## CuS2 (Pnnm)
PET-OMat-S (machine-learned potential) results
atomic volume: 16.6 Å³/atom
experiment: CuS2 (P21): volume 15.46 Å³/atom (293 K, diffraction)

## W2MoO9 (P-3m1), +2% biaxial strain in the (0001) plane
PET-OMat-S (machine-learned potential) results
atomic volume: 14.4 Å³/atom

## Co2Ni3Cu3 (P4mm), +2% (110) biaxial strain
SevenNet-0 (machine-learned potential) results
atomic volume: 11.3 Å³/atom

## tetragonal BiOBr
r2SCAN+rVV10 results
atomic volume: 20.9 Å³/atom
experiment: volume 20.64 Å³/atom (diffraction)